Simulation summary

HSE06@PBE predicts that a nanosheet of GaInSeTe (space group R3m, rhombohedral) (1 layer) has a calculated VBM–CBM gap of 2.38 eV.

DFT (PBE) predicts that a nanosheet of SSe7Sn2Ta2 (remark: doubtful) has a work function Φ of 5.18 eV.

DFT-LDA gives beta-Co a density of states N(E) averaged over approximately EF ± 0.2 eV of 1.228 states/eV per atom, an average vF of 3.532 10⁵ m/s, a spin polarisation in the vicinity of the Fermi level of -63.73 % and a highest spin moment of any atom of 1.569 Bohr magnetons. In the lab, Co (cubic close-packed (fcc), nanocrystalline, Fm-3m) shows an ordered moment of 1.8 μB (film, 21.6 nm, for Co, 300 K, SQUID magnetometry).

DFT (PBEsol) gives the ordered PtGe0.5Si0.5 (100) surface (space group Pmn21, orthorhombic) (3.6 Å film) a work function Φ of 4.88 eV.

SCAN gives phosphorus at the selenium position (site 1 of 5) in SSeSn (space group P3m1, trigonal) (6.67% P) (remark: doubtful: the moment doesn't fit the electron count, so bands are partly filled on this k-mesh) a calculated largest gap near EF of 0.525 eV and a calculated E_gap (HOMO-LUMO) of 0.000 eV. Experiment gives SSeSn (alloy, P-3m1) a band gap of 1.59 eV (nanostructure, diffuse reflectance).

r2SCAN+D3(BJ) gives S3Ti (space group P21/m, monoclinic) an average interlayer spacing of 8.709 angstrom.

DFT (PBE) gives the Ge2HfSi2Ti (100) surface (space group C2, monoclinic) (4.4 Å film) a work function Φ of 4.21 eV.

LAK gives RhRu (space group C2/m, monoclinic) a density of states N(E) averaged over approximately EF ± 0.4 eV of 1.139 states/eV per atom.